{"formula": "AgHgSbS3", "sg": "Cc", "xc": "PET-OMAD-S (machine-learned potential)", "V/N [Å³/atom]": 22.5}
{"formula": "Zr3AlC2 MAX phase", "xc": "revPBE", "V/N [Å³/atom]": 16.2}
{"formula": "Co2CuAl3", "sg": "C2/m", "case": "-3.6% biaxial strain in the (001) plane", "xc": "EAM (force field)", "remark": "doubtful: it relaxed to a cell whose proportions differ from the given one's by over 8%", "V/N [Å³/atom]": 13.3}
{"formula": "Pb3Sn2ZnS6", "sg": "P4mm", "case": "under 0.5 GPa", "xc": "PET-OMat-S (machine-learned potential)", "V/N [Å³/atom]": 25.0}
{"formula": "ordered Hf0.2Ti0.8N", "sg": "I4/m", "case": "ε_[001] = +1%, uniaxial", "xc": "DFT (r2SCAN)", "V/N [Å³/atom]": 10.1}
{"formula": "TaTiCrC", "sg": "P-3m1", "xc": "DFT (PBE)", "V/N [Å³/atom]": 13.1}
{"formula": "AlCu", "sg": "Pm-3m", "xc": "EAM (force field)", "V/N [Å³/atom]": 11.5, "experiment": "AlCu (C2/m): volume 14.03 Å³/atom (diffraction)"}
{"formula": "wurtzite H4NF", "xc": "DFT (PBE)", "V/N [Å³/atom]": 10.3, "experiment": "volume 10.17 Å³/atom (diffraction)"}
{"formula": "ordered Mg0.5Zn0.5Te", "sg": "P3m1", "xc": "DFT (PBE)", "V/N [Å³/atom]": 32.0}
{"formula": "In3GaSbP3", "sg": "R3m", "xc": "DFT-LDA", "V/N [Å³/atom]": 25.4}
{"formula": "AlBSb2", "sg": "R3m", "xc": "DFT (PBEsol)", "V/N [Å³/atom]": 23.4}
{"formula": "ordered Mg0.25Cd0.25Hg0.5Te", "sg": "Pmm2", "case": "ε_[001] = -1.5%, uniaxial", "xc": "PET-MAD-S 1.6+D3(BJ) (machine-learned potential)", "V/N [Å³/atom]": 34.2}
{"formula": "Co2AgCu2", "sg": "C2/m", "xc": "DFT (PBEsol)", "V/N [Å³/atom]": 12.1}
{"formula": "AlGaNAs", "sg": "P1", "case": "Cm order with 67% unlike pairs", "xc": "PET-OMAD-S (machine-learned potential)", "V/N [Å³/atom]": 16.3}
{"formula": "Cs2HgF4", "sg": "I4/mmm", "case": "under 2 GPa", "xc": "SevenNet-0 (machine-learned potential)", "V/N [Å³/atom]": 22.2}
{"formula": "R8 Si", "sg": "R-3", "xc": "DFT-LDA", "V/N [Å³/atom]": 17.4, "experiment": "Si (Fd-3m): volume 20.02 Å³/atom (300 K, diffraction)"}